{"formula": "tetragonal RbK2ReO4", "sg": "I-4", "case": "at 15 GPa", "xc": "r²SCAN", "a-axis length [Å]": 6.080, "c-axis length [Å]": 6.470, "mass density [g/cm3]": 5.747, "average nearest-neighbor distance [Å]": 2.093, "shortest K–X distance (X in the first shell) [Å]": 2.513, "distance from K to its farthest first-shell neighbor [Å]": 2.556}
{"formula": "rhombohedral Ca2Pt3Sn", "sg": "R-3m", "xc": "r²SCAN", "a-axis length [Å]": 5.658, "c-axis length [Å]": 12.93, "mass density [g/cm3]": 10.90, "average nearest-neighbor distance [Å]": 2.857}
{"formula": "spinel Hf3N4", "xc": "r²SCAN", "a-axis length [Å]": 9.042, "mass density [g/cm3]": 10.63, "average nearest-neighbor distance [Å]": 2.111, "measured": "Hf3N4 (cubic (c-Hf3N4), I-43d): density = 13.06 g/cm³"}
{"formula": "HgMg3Te4", "sg": "Amm2", "case": "-1% uniaxial strain along [001]", "xc": "r²SCAN", "a-axis length [Å]": 4.625, "b lattice parameter [Å]": 9.219, "c-axis length [Å]": 12.80, "mass density [g/cm3]": 4.768, "average nearest-neighbor distance [Å]": 2.801, "shortest Hg–X distance (X in the first shell) [Å]": 2.844}
{"formula": "trigonal CsPbTlCl6", "sg": "P312", "case": "+2% biaxial strain in the (11-20) plane", "xc": "r²SCAN", "a-axis length [Å]": 7.320, "c-axis length [Å]": 7.679, "mass density [g/cm3]": 3.614, "average nearest-neighbor distance [Å]": 2.749, "shortest Pb–X distance (X in the first shell) [Å]": 2.888, "distance from Pb to its farthest first-shell neighbor [Å]": 2.927}
{"formula": "chalcopyrite MgSiP2", "sg": "I-42d", "case": "at 0.5 GPa", "xc": "r²SCAN", "a-axis length [Å]": 5.705, "c-axis length [Å]": 10.15, "mass density [g/cm3]": 2.299, "average nearest-neighbor distance [Å]": 2.318, "shortest Mg–X distance (X in the first shell) [Å]": 2.536, "distance from Mg to its farthest first-shell neighbor [Å]": 2.536, "measured": "MgSiP2 (I-42d) at ambient pressure: a = 5.72, c = 10.11 Å; MgSiP2 (chalcopyrite, I-42d) at ambient pressure: density = 2.3 g/cm³ (298 K, X-ray)"}
{"formula": "trigonal MgZn2O3", "sg": "P3m1", "case": "at 5 GPa", "xc": "r²SCAN", "a-axis length [Å]": 3.194, "c-axis length [Å]": 7.784, "mass density [g/cm3]": 4.904, "average nearest-neighbor distance [Å]": 1.948, "shortest O–X distance (X in the first shell) [Å]": 1.941, "distance from O to its farthest first-shell neighbor [Å]": 1.960}
{"formula": "rhombohedral K3ScCl6", "sg": "R-3", "case": "+2.4% uniaxial strain along [0001]", "xc": "HSE", "a-axis length [Å]": 7.683, "c-axis length [Å]": 18.52, "mass density [g/cm3]": 1.972, "average nearest-neighbor distance [Å]": 2.695, "shortest Cl–X distance (X in the first shell) [Å]": 2.502, "distance from Cl to its farthest first-shell neighbor [Å]": 2.502}